First-principles data

1. trigonal Na₄BaO₃ (#162): r2SCAN volume 15.9 Å^3/atom
2. Ruddlesden–Popper K₂NiF₄: r²SCAN+rVV10 volume 14.7 Å^3/atom; vs experiment: volume 15.06 Å³/atom (diffraction)
3. tetragonal Ti₂Rh (#139): r2SCAN volume 15.2 Å^3/atom
4. tetragonal Mg₁₀Pd₉Au₂ (#107): r2SCAN volume 16.0 Å^3/atom
5. cubic CrBe (#221), without spin polarization: PBE volume 9.8 Å^3/atom
6. monoclinic BeNiF₆ (#14): r²SCAN+rVV10 volume 10.2 Å^3/atom
7. monoclinic BiScO₄ (#13): r²SCAN+rVV10 volume 12.5 Å^3/atom
8. cubic RhPdIn₂ (#225): r2SCAN volume 16.9 Å^3/atom
9. monoclinic Ce₂N₂Te (#12): r²SCAN+rVV10 volume 20.4 Å^3/atom
10. NiCuSb2 (P-3m1): PBE volume 18.8 Å^3/atom; vs experiment: volume 18.26 Å³/atom (diffraction)
11. orthorhombic Ir₂Si (#62): r2SCAN volume 13.4 Å^3/atom
12. alpha-TiNI (#59): vdW-DF3-opt2 volume 20.6 Å^3/atom; vs experiment: volume 20.68 Å³/atom (diffraction)
13. monoclinic Na₃NO₄ (#4): r2SCAN volume 11.0 Å^3/atom
14. rhombohedral TlSnF₃ (#161): optB86b-vdW volume 19.9 Å^3/atom
15. orthorhombic TlCl (#63): r²SCAN+rVV10 volume 29.4 Å^3/atom; vs experiment: TlCl (Pm-3m): volume 29.68 Å³/atom (diffraction)
16. tetragonal Th₃N₃Te₂ (#139): r²SCAN+rVV10 volume 22.9 Å^3/atom
17. triclinic CrUO₅(SO₄) (#2): r²SCAN+rVV10 volume 14.4 Å^3/atom
18. GaGe14VO32 (Cmmm): r²SCAN+rVV10 volume 9.3 Å^3/atom
19. orthorhombic Ni₄Si₈H (#38), without spin polarization: r2SCAN volume 12.6 Å^3/atom
20. Zr4Te3 (C2/m): r2SCAN volume 26.9 Å^3/atom
21. CsPb2AlTe4 (I-42m): r²SCAN+rVV10 volume 35.2 Å^3/atom
22. HfAlB4 (P6/mmm): r2SCAN volume 9.2 Å^3/atom
23. MgB2H2F6 (P-3): r2SCAN volume 11.6 Å^3/atom
24. trigonal SnI₂ (#164): HSE06+D3 volume 38.7 Å^3/atom
25. trigonal Ba₃P₂H₂ (#156): r²SCAN+rVV10 volume 27.6 Å^3/atom
26. tetragonal ScTiCu₄ (#123): r2SCAN volume 14.0 Å^3/atom
27. cubic LiLu₂Ru (#225): r²SCAN+rVV10 volume 19.1 Å^3/atom
28. BaCo2Ge2 (I4/mmm): r2SCAN volume 19.6 Å^3/atom
29. orthorhombic ReOs (#51): PBE volume 14.6 Å^3/atom
30. orthorhombic Ra₃CoScO₆ (#41): r2SCAN volume 17.5 Å^3/atom
31. Cu2Sb-type Mn₂Sb: r2SCAN volume 18.8 Å^3/atom; vs experiment: volume 18.17 Å³/atom (diffraction)
32. monoclinic LaCuSe₂ (#14): r2SCAN volume 23.4 Å^3/atom; vs experiment: volume 23.06 Å³/atom (diffraction)